Simulation summary

Crystal	Space group	Case	Method	Calculated band gap [eV]	measured
Ni2Al5	R-3m	(11-20) surface, 5.6 Å film	LDA	0.00	-
PtPdTe₄	P2₁/c, no. 14	(010) slab, film thickness 9.9 Å	HSE03	0.00	-
Pb2SSe	P4mm	(110) surface, 15.3 Å film	HSE06	1.14	bulk PbS0.5Se0.5 (alloy, Fm-3m): band gap = 0.33 eV (300 K)
InSb₃Se₃Te₃	Cm, no. 8	nanosheet, 1-layer-thick film	PBE+D3(BJ)	0.52	-
tin(II) oxide	Pbcm, no. 57	nanosheet, 1-layer-thick film	HSE06@PBE	3.12	SnO (P4/nmm): optical gap = 4.2 eV (nanostructure, 1 layer, electron energy-loss onset)
NaLi₃Cr₂O₈	C2/m, no. 12	-	PBE0	4.67	-
nickel	-	(111) slab, ca. 10 Å thick	PBE	0.00	-
lonsdaleite elemental silicon	-	(112̄0) slab, 7.6 Å slab, dangling bonds saturated with H	HSE06	2.35	bulk Si (4-layer polytype, P63/mmc): band gap = 1.2 eV (optical transmission)
selenium(VI) oxide	Pnma, no. 62	-	PBE	0.63	-
In₂SeS	P6₃mc, no. 186	nanosheet, 3 monolayers	LDA	0.76	-
PtNiGe₂	P2₁/m, no. 11	(010) slab, film thickness 3.6 Å	PBE+rVV10L	0.00	-
Al₂PSb	R3m, no. 160	-	mBJ	1.05	-